First-principles data

| formula | symmetry | system | theory | volume [Å³ per atom] | experiment |
|---|---|---|---|---|---|
| ZrNb₂Fe₉ | R3̄m | - | r2SCAN | 13.6 | - |
| Ba2HfO4 | I4/mmm | - | r2SCAN | 16.7 | - |
| Ca2IrSi | P21/m | - | r2SCAN | 24.2 | - |
| V₂Sb | I4/mmm | - | r2SCAN | 18.2 | - |
| NiCu8 | P-3m1 | - | r2SCAN | 11.3 | - |
| Ti₄ZnGa₃ | Fmmm | - | r2SCAN | 15.4 | - |
| gadolinium scandium oxide | Pnma | - | r2SCAN+rVV10 | 12.4 | volume = 12.47 Å³/atom (diffraction) |
| AgInSiSe₄ | I4̄ | - | r2SCAN+rVV10 | 25.4 | - |
| olivine dimagnesium silicate | - | - | r2SCAN+U | 10.3 | volume = 10.31 Å³/atom (77 K, diffraction) |
| Ta₂Te | P4/nmm | - | rev-vdW-DF2 | 21.6 | - |
| RbBiTe2 | R-3m | - | r2SCAN+rVV10 | 38.2 | - |
| witherite (barium carbonate) | - | - | r2SCAN+rVV10 | 14.9 | volume = 15.23 Å³/atom (298 K, diffraction) |
| chalcopyrite silver gallium ditelluride | - | NSP calculation | r2SCAN+rVV10 | 30.1 | AgGaTe2 (I-42d): volume = 29.51 Å³/atom (diffraction) |
| Ta₈Al | I4/mmm | - | PBEsol | 17.5 | - |
| Al₃₅MoN₃₆ | P3m1 | - | r2SCAN | 10.5 | - |
| VAl2 | I41/amd | - | r2SCAN | 14.4 | - |
| La₄Ir₆O₁₉ | I23 | - | PBEsol | 12.6 | - |
| Mg₁₄AlSn | P6̄m2 | - | r2SCAN | 22.1 | - |
| Cr₂TiO₈ | C2/m | - | r2SCAN+rVV10 | 13.0 | - |
| AgHg₂GaTe₄ | I4̄2m | - | HSE06+D3 | 31.3 | - |
| CuAs2O6 | C2/m | - | HSE06 | 9.9 | - |
| ordered Cd₀.₂Zn₀.₈Se | I4̄m2 | - | r2SCAN | 23.9 | - |
| Ta4NbV3 | Pmmm | - | r2SCAN | 16.6 | - |
| Mg₃Co₃(AsO₄)₄ | P1̄ | - | r2SCAN+U | 11.2 | - |
| CuTeSe | P213 | - | r2SCAN+rVV10 | 21.3 | - |
| GaS₂ | P1̄ | - | r2SCAN+rVV10 | 22.2 | - |
| Sc₂AsTe | R3̄m | - | r2SCAN | 22.9 | - |
| Mg₄Al₃Os(HPO₄)₄(PO₄)₄·8H₂O | P1 | - | r2SCAN | 9.8 | - |
| BaGaBi₂ | Cmcm | - | r2SCAN+rVV10 | 34.1 | - |
| Hg₂Ir₂O₇ | Fd3̄m | - | r2SCAN | 12.1 | - |
| Ca₆Pt₅ | Immm | - | r2SCAN | 22.8 | - |
| CuAsSe | Pnma | - | r2SCAN | 21.4 | CuAsSe (Pbcn): volume = 21.29 Å³/atom (diffraction) |